Computed values

compound, symmetry, case, theory, remark, result, experiment
Pb2MgSbBi, Cmc21, -, MACE-MPA-0 (machine-learned potential), -, Voigt–Reuss–Hill shear modulus 9.21 GPa; aggregate Young's modulus Y (VRH) 25.05 GPa; ν (Hill average) 0.360; longitudinal sound speed in the polycrystalline material 2.326 km/s; vt (polycrystal) 1.087 km/s; elastic Debye temperature θD 113.8 K, -
IrCo3, C2/m, -, SevenNet-0 (machine-learned potential), -, atomic volume 12 Å³ per atom, -
Ta₂TiO₆, C2/m, "C2/m site ordering, fraction of unlike pairs = 67%", PBEsol, doubtful, atomic volume 11 Å³ per atom, -
MgZrTe₂, P6₃/mmc, -, PBEsol, -, frequency of the lowest Γ-point optical mode (negative values denote imaginary frequencies) 54.00 cm^-1, -
NbMoAgAl5, Pmm2, -, r2SCAN, -, unit cell dimension a 3.725 angstrom; b-axis length 3.810 angstrom; cell length c 8.813 angstrom; crystal density 5.731 g/cm³; mean nearest-neighbor separation 2.669 angstrom, -
Zr3PdNi3P4, Pm, -, r2SCAN, -, formation energy per atom -1.1 eV/atom, -
wurtzite indium mononitride, P6₃mc, "(0001) biaxial strain, ε∥ = +2.25%, ε⊥ = 0", PET-OMat-S (machine-learned potential), without LO-TO splitting, ω_max(Γ) 509 cm^-1, "InN (F-43m): highest zone-centre phonon = 457 cm⁻¹ (film, Raman scattering)"
CaFeOS, Cmc2₁, -, GAM, -, net magnetization 0.0 μB per atom, -
Ni3Ir4, I4/mmm, -, OFR2, -, electronic DOS in a window of about ±0.2 eV centered on the Fermi energy 1.310 states/eV per atom, -
calcium indium oxide, R3̄m, -, r2SCAN+rVV10, -, harmonic mean of the directional hole effective masses 1.881 m_e, -
TaPb2, P6222, -, r2SCAN, -, electronic DOS in a window of about ±0.2 eV centered on the Fermi energy 0.466 states/eV per atom, -
NbCu₄, R3̄m, -, r2SCAN+rVV10, -, calculated energy band gap 0.0 eV, -